LDA gives ZrNi<sub>4</sub>Sb<sub>2</sub> in P4<sub>2</sub>/mnm a V/N of 15 Å³/atom. r²SCAN predicts that Ca<sub>5</sub>Ir<sub>3</sub>O<sub>12</sub> in P-62m has a V/N of 12 Å³/atom. r2SCAN+rVV10 predicts that SbAs<sub>3</sub>O<sub>6</sub> in P2<sub>1</sub>2<sub>1</sub>2<sub>1</sub> has a V/N of 16 Å³/atom. HSE06 predicts that Ba<sub>2</sub>LaAlO<sub>5</sub> in I4/mcm has a V/N of 15 Å³/atom. r²SCAN gives MgPtO<sub>2</sub>(OH)<sub>2</sub> in C2/c a V/N of 10 Å³/atom. LDA gives HgTe in F-43m a V/N of 33 Å³/atom. Experiment gives HgTe (F-43m) a volume of 33.70 Å³/atom (diffraction). r²SCAN gives LiLaYTaO6 in Pc a V/N of 12 Å³/atom. r2SCAN+rVV10 gives Li2TlMgSbSe4 in P63mc a V/N of 24 Å³/atom. r2SCAN+rVV10 predicts that Au<sub>8</sub>WTcSb<sub>6</sub>F<sub>48</sub> in P-1 has a V/N of 15 Å³/atom. r²SCAN predicts that Ni8Cu3Ga4Sn2Ge2 in R-3m has a V/N of 14 Å³/atom. r²SCAN predicts that L21 Co<sub>2</sub>TiGe has a V/N of 12 Å³/atom. r²SCAN gives Co<sub>7</sub>Ir<sub>3</sub> in Amm2 a V/N of 12 Å³/atom.